DFT results

HfMo5 [P4/mmm]
functional: DFT-PBEsol
elastic constant C33: 383.1 GPa
elastic constant C44: 90.34 GPa
Poisson's ratio (Hill average): 0.305
longitudinal speed of sound in a polycrystal: 5.780 km/s
transverse speed of sound in a polycrystal: 3.061 km/s
elastic Debye temperature: 403.6 K

Mg2PbSnSe4 [P2/m]
functional: WC
remark: doubtful
mean electron effective mass: 0.23 electron masses

Ge2SiC [Pmm2], +3% biaxial strain in the (001) plane
functional: optPBE-vdW
calculated band gap: 0.00 eV

Ni2HfP2 [#139]
functional: WC
formation energy: -0.84 eV per atom

In5B2NSb6 [#160]
functional: DFT-r2SCAN
density of states within about 0.4 eV of the Fermi level: 0.184 states/eV per atom

RhMnTiGe [#216]
functional: DFT-PBEsol
calculated band gap: 0.17 eV

Mo5WC6 [#187]
functional: DFT-r2SCAN
calculated band gap: 0.00 eV

AuLa2 [#58], same cell size and shape as La2Ir
functional: BEEF-vdW
density of states within about 0.4 eV of the Fermi level: 1.649 states/eV per atom

Mo2WSTe5 [#8]
functional: BEEF-vdW
volume: 26.2 Å³ per atom

W2S [P4/nmm]
functional: HSE06+D3(BJ)
lowest optical phonon at the zone centre (negative if imaginary): 69.78 cm⁻¹

Al2Hf3ZrC2 [#156]
functional: vdW-DF2
volume: 17.6 Å³ per atom

H3BOF4 [#2], at 3 GPa
functional: PET-OMAD-S+D3(BJ) (machine-learned potential)
volume: 8.1 Å³ per atom
measured: H3BOF4 (P-1) at ambient pressure: volume = 9.84 Å³/atom (diffraction)